Within RPA@r2SCAN, ZrRhPdAl (space group I4̄m2, tetragonal) is found to have a formation energy of -0.88 eV per atom.

ZrTa3O6 (space group R-3) was studied in MS1, where its formation energy equals -2.70 eV per atom.

MgNiO₂ (space group Pmmm, orthorhombic) was studied in GGA-PBEsol, where its formation energy equals -1.74 eV per atom.

Zr₄C₃N (space group Pm3̄m, cubic) was studied in r²SCAN, where its formation energy equals -1.33 eV per atom.

Within RPA@r2SCAN, AuAs (space group P-3m1) is found to have a formation energy of 0.14 eV per atom.

stibnite-type bismuth sulfide was studied in PET-OMat-S+D3(BJ) (machine-learned potential), where its formation energy equals -0.50 eV per atom. When it is measured, the formation enthalpy is -143.1 kJ/mol, or -0.2966 eV/atom (298 K, tabulated standard enthalpy of formation).

Within PET-OMat-S (machine-learned potential), TiTa2Mo (space group F-43m) is found to have a formation energy of 0.00 eV per atom.

Ba₄SrTe₅ (space group R3̄m, rhombohedral) was studied in rev-vdW-DF2, where its formation energy equals -1.82 eV per atom.

Mn₃Pb (space group P6₃/mmc, hexagonal) was studied in MACE-MPA-0 (machine-learned potential), where its formation energy equals 0.34 eV per atom.

TaPt₂S₃Te₂Se (space group Cm, monoclinic) was studied in rVV10, where its formation energy equals -0.49 eV per atom.

Within r2SCAN+rVV10, Sn3TeSe8 (space group R-3m) is found to have a formation energy of -0.32 eV per atom.

Ni₂AuSn (space group Fm3̄m, cubic) was studied in HSE06, where its formation energy equals -0.15 eV per atom.

Ba₄Pb₂BiAsSb₂ (space group Pm, monoclinic) was studied in MS0 (remark: doubtful: it includes the strain energy of another functional's geometry), where its formation energy equals -0.81 eV per atom.

Hf4RhZn (space group P4/mmm) was studied in HSE06, where its formation energy equals -0.47 eV per atom.

Within PET-MAD-S 1.6 (machine-learned potential), MgHgS₂ (space group Cm, monoclinic) is found to have a formation energy of -0.92 eV per atom.

Within GGA-PBEsol, Sc₂Te₂O₆ClF (space group Pm, monoclinic) (remark: doubtful: two programs disagree under PBEsol) is found to have a formation energy of -2.17 eV per atom.

Ga₂Al₃P₃N₂ (space group R3m, rhombohedral) was studied in r2SCAN+SOC (remark: doubtful: it includes the strain energy of another functional's geometry), where its formation energy equals -0.55 eV per atom.

ZnHgTe₂ (space group P3m1, trigonal) was studied in HSE06, where its formation energy equals -0.43 eV per atom.

Sc₃S₂ (space group R3̄m, rhombohedral) was studied in r2SCAN+SOC, where its formation energy equals -1.72 eV per atom.

Within PET-MAD-S 1.6 (machine-learned potential), Li₂PtH₄ (space group I4/mmm, tetragonal) is found to have a formation energy of -0.44 eV per atom.

WMoRu₅Rh (space group Amm2, orthorhombic) was studied in HSE06 (remark: doubtful: it includes the strain energy of another functional's geometry), where its formation energy equals -0.15 eV per atom.

ZrSn (space group P4/mmm, tetragonal) was studied in PET-OMAD-S (machine-learned potential), where its formation energy equals -0.48 eV per atom.

Within rSCAN, NbPdGa (space group P6₃/mmc, hexagonal) is found to have a formation energy of -0.48 eV per atom.

Within GGA-PBEsol, Mg3Ti2Ru (space group P4/mmm) is found to have a formation energy of -0.12 eV per atom.

Within LAK, YSc2InN4 (space group Pmmm) (remark: doubtful: it includes the strain energy of another functional's geometry) is found to have a formation energy of -1.45 eV per atom.

Within rMS-RPBEl, Sc₂FePd (space group P4/mmm, tetragonal) is found to have a formation energy of -0.52 eV per atom.

Within LAK, Zr₂PdZn₃In₂ (space group P4̄m2, tetragonal) (remark: doubtful: it includes the strain energy of another functional's geometry) is found to have a formation energy of -0.21 eV per atom.

Within GGA-PBEsol, Ga₄Al₃N₅AsP (space group Cm, monoclinic) is found to have a formation energy of -0.56 eV per atom.

PbHgSe₂ (space group P3m1, trigonal) was studied in GGA-PBEsol, where its formation energy equals -0.24 eV per atom.

stannite-type Ag₂ZnGeS₄ was studied in GGA-PBEsol, where its formation energy equals -0.37 eV per atom. Measurements on Ag2ZnGeS4 (phase not stated) find a formation enthalpy of -448.9 kJ/mol (298.15 K, from equilibrium with GeS, Ge and ZnS, extrapolated from about 500 K, EMF of galvanic cells).

CuAu-ordered Ga₂AsSb (space group P4̄m2, tetragonal) was studied in SCAN, where its formation energy equals -0.23 eV per atom.

Within GGA-PBEsol, AgCo7 (space group P4/mmm) (remark: doubtful: two programs disagree under PBEsol) is found to have a formation energy of 0.15 eV per atom.